Computed values

## Mg<sub>2</sub>Pb<sub>2</sub>SeTe<sub>3</sub> in No. 115
HLE16 results
effective mass of electrons: 1.25 m_0

## GaAlPN in No. 25
LDA results
density of states N(E) averaged over approximately E<sub>F</sub> ± 0.2 eV: 0.080 states/eV per atom
arithmetic mean of the Voigt and Reuss shear moduli: 65.17 GPa
VRH-averaged elastic modulus E: 167.8 GPa
polycrystalline Poisson's ratio ν (Hill average): 0.288
theoretical Vickers hardness (H<sub>v</sub>, empirical model): 9.840 GPa
polycrystalline longitudinal sound velocity: 7.450 km/s

## L12 VIr<sub>3</sub>
PBEsol results
B<sub>0</sub>: 357 GPa

## CsRbMg<sub>2</sub>Bi<sub>2</sub> in No. 99
r²SCAN results
largest normal-mode wavenumber at the simulation cell's Brillouin-zone center: 244.1 cm^-1
E<sub>mix</sub> (ref. CsMgBi and RbMgBi, both P4/nmm): 3.724 meV/atom

## ThSe<sub>2</sub>Cl<sub>2</sub> in No. 12
HSE06+D3(BJ) results
calculated band-gap energy: 1.8 eV

## Mg<sub>4</sub>ZnS<sub>4</sub>Se in No. 160
AM05 results
effective mass of electrons: 0.20 m_0

## Ba3SrGa4Si4 in P-6m2, -0.75% uniaxial strain along [0001]
PBEsol results
remark: without LO-TO splitting
highest optical phonon frequency at Γ: 354 cm^-1

## Nb3Co2Mg3 in P-62m
PET-OMat-S (machine-learned potential) results
V/N: 17 Å^3/atom

## Cs<sub>2</sub>K<sub>3</sub>NaH<sub>4</sub>Br<sub>2</sub> in No. 38
r²SCAN results
static dielectric constant κ: 5

## ScTiN in No. 187
r²SCAN+D3(BJ)-ATM results
V/N: 14 Å^3/atom

## MgZn<sub>5</sub>S<sub>4</sub>Se<sub>2</sub> in No. 156, biaxially strained by +2% in the (0001) plane, cell otherwise fixed
DD-PBE0 results
calculated band-gap energy: 2.8 eV

## KLaS<sub>2</sub> in No. 166, -1.5% axial strain in the [1-100] direction
PBEsol+D3 results
V/N: 28 Å^3/atom
observed: unstrained KLaS2 (R-3m): volume 28.79 Å³/atom (300 K, diffraction)

## Na2TlPO4 in Imm2
PBEsol results
remark: without LO-TO splitting
highest optical phonon frequency at Γ: 996 cm^-1

## KNaCuAs in Ama2
HSE06 results
calculated band-gap energy: 1.4 eV

## Cu<sub>2</sub>Al<sub>2</sub>SSe<sub>3</sub> in No. 5
LDA results
calculated minimum direct band gap: 1.458 eV

## Sr<sub>3</sub>AlIn<sub>2</sub> in No. 123
PBEsol results
B<sub>0</sub>: 32 GPa

## CaZrF<sub>6</sub> in No. 148, at the lattice parameters of CaTiF<sub>6</sub>
r²SCAN results
mean nearest-neighbour distance: 2.040 Å
average Zr-site bond length (6 nearest neighbors): 2.012 Å

## ordered MgSe<sub>0.25</sub>Te<sub>0.75</sub> in No. 160
DD-r²SCANH+SOC results
calculated minimum direct band gap: 3.319 eV

## BaMn<sub>2</sub>Bi<sub>2</sub> in No. 139, at 1 GPa
PBEsol results
calculated band-gap energy: 0.0 eV

## Cd3AsBr3 in Pm
DD-RSH-CAM results
calculated minimum direct band gap: 2.320 eV

## wurtzite BeTe, (0001)-plane biaxial strain: +1.2%
PBEsol on HSE06 bands + spin-orbit coupling results
μ<sub>h</sub>,⊥ (⊥ to strained plane, T = 300 K): 329.2 cm²/Vs
observed: unstrained BeTe (zincblende, F-43m): hole mobility 20 cm²/(V s) (298 K)

## BaCaAg2As2 in P-3m1
PBEsol results
V/N: 24 Å^3/atom

## chalcopyrite LiInS<sub>2</sub>
GW (G₀W₀@r²SCAN) results
calculated minimum direct band gap: 3.775 eV
observed: LiInS2 (orthorhombic wurtzite-type (beta-NaFeO2 type), Pna21): band gap 3.57 eV (single crystal, 300 K, optical absorption edge)

## Sr2Pd3In in R-3m
PBEsol results
density of states N(E) averaged over approximately E<sub>F</sub> ± 0.2 eV: 0.421 states/eV per atom
arithmetic mean of the Voigt and Reuss shear moduli: 31.48 GPa
VRH-averaged elastic modulus E: 83.51 GPa
C<sub>11</sub>: 128.4 GPa
C<sub>12</sub>: 43.62 GPa
C<sub>13</sub>: 57.38 GPa